Computed values

Task: estimate the DFT-r2SCAN result for KY(SeO4)2 [C2/m].
Answer: cell volume per atom 17.4 Å^3/atom

Q: What does DFT-r2SCAN give for ZrCrGe2 [Pbam]?
A: The cell volume per atom is 16.6 Å^3/atom.

Task: estimate the r²SCAN+rVV10 result for SnHF3 [P21/c].
Answer: cell volume per atom 14.1 Å^3/atom

Q: What does r²SCAN+rVV10 give for C₄H₁₈Cl₄MnN₈O₄ [P2₁/c]?
A: The cell volume per atom is 10.2 Å^3/atom.
In the lab, it shows a volume of 10.54 Å³/atom (293 K, diffraction).

Task: estimate the DFT-r2SCAN result for LaCu [Pnma].
Answer: cell volume per atom 24.6 Å^3/atom

Q: What does DFT-r2SCAN give for Sc₄Zn₃Al [R-3m]?
A: The cell volume per atom is 18.7 Å^3/atom.

Task: estimate the r²SCAN+U result for Mn6O5F7 [C2].
Answer: cell volume per atom 11.3 Å^3/atom

Q: What does r²SCAN+rVV10 give for ordered AgI₀.₅Br₀.₂₅Cl₀.₂₅ [I-42m]?
A: The cell volume per atom is 28.1 Å^3/atom.

Task: estimate the r²SCAN+rVV10 result for Rb₂CePmSe₄ [P2/m].
Answer: cell volume per atom 32.3 Å^3/atom

Task: estimate the DFT-r2SCAN result for Pt₅ZnGe [P4/mmm].
Answer: cell volume per atom 15.6 Å^3/atom

Q: What does r²SCAN+rVV10 give for C₈H₄Cl₂CuN₂S₄ [C2/m]?
A: The cell volume per atom is 13.9 Å^3/atom.
Measurements on C8H4Cl2CuN2S4 (C2/m) find a volume of 14.65 Å³/atom (298 K, diffraction).

Task: estimate the DFT-r2SCAN result for Cu4Au3 [Immm].
Answer: cell volume per atom 14.1 Å^3/atom